Simulation summary

SrPbAsBr (Pmm2) was studied in HSE06@PBE, where its calculated lowest direct band-gap energy E_dir equals 1.620 eV.
Within PET-OMat-S (machine-learned potential), L10 AgAu (P4/mmm) (+1% uniaxial strain along [100]) is found to have an E_strain of 0.306 meV per atom and a uniaxial stress (tension positive) of 0.520 GPa.
cubic SrHfO3 (Pm-3m) was studied in DFT-PBE, where its bulk modulus B equals 163 GPa.
Within DFT-PBEsol, Co₂AgPd (P2/m, #10) is found to have a magnetization M of 0.9 μB per atom.
Measurements on C (diamond, Fd-3m) find a bulk modulus of 443 GPa. Within GFN1-xTB (tight binding), lonsdaleite (C) (P6₃/mmc, #194) is found to have a bulk modulus B of 529 GPa.
InMnH₃ (R3m, #160) was studied in DFT-PBEsol, where its ΔE_f equals 0.2 eV per atom.
TaTiSi2 (P21/m) was studied in MACE-MPA-0 (machine-learned potential), where its shear modulus (VRH average) equals 93.98 GPa and its modulus of elasticity (Hill average) equals 238.2 GPa.
TaCo₆Ge₆ (P6/mmm, #191) was studied in DFT-PBE, where its mean atomic volume equals 13 Å³/atom.
A sheet of MoSSe (-0.8% uniaxial strain in its plane, at right angles to a shortest lattice vector) was studied in HSE06@PBE (remark: doubtful), where its ionization energy equals 6.1 eV.
Zn₅Se₄Te (I-4m2, #119) was studied in PET-OMat-S+D3(BJ) (machine-learned potential), where its ΔE_f equals -0.6 eV per atom.
Experiment gives Co (Fm-3m) a saturation moment per atom of 1.7 μB (fcc, bulk phase value). Within WC, beta-Co is found to have a magnetization M of 1.5 μB per atom.
Within DFT-r2SCAN, ScInN₂ (Fd-3m, #227) is found to have a hole effective mass (harmonic mean over directions) of 0.634 m0 and an energy per atom referenced to the R-3m atomic arrangement of 2.797 meV per atom.
GaAl (C2/m, #12) (ε_biax = +3% in the (001) plane) was studied in DFT-PBE (remark: doubtful: the k-mesh, or the interpolation on it, may be too coarse), where its density of states within about 0.2 eV of the Fermi energy equals 0.374 states/eV per atom.
Ba₂LaSbO₆ (R-3, #148) (ε_biax = +2% in the (0001) plane) was studied in PET-OMat-S (machine-learned potential), where its mean atomic volume equals 17 Å³/atom.
Within DFT-PBE, CoPt₂NiSi₄ (Pm, #6) (+1.5% biaxial strain in (001), no Poisson relaxation) is found to have a density of states within about 0.2 eV of the Fermi energy of 0.278 states/eV per atom, an E_strain of 7.519 meV per atom and an average of the two in-plane principal stresses (tension taken as positive) of 5.745 GPa.
stannite Cu2HgSiTe4 (I-42m) (-1.2% biaxial strain in the (001) plane) was studied in MACE-MPA-0 (machine-learned potential), where its mean atomic volume equals 29 Å³/atom.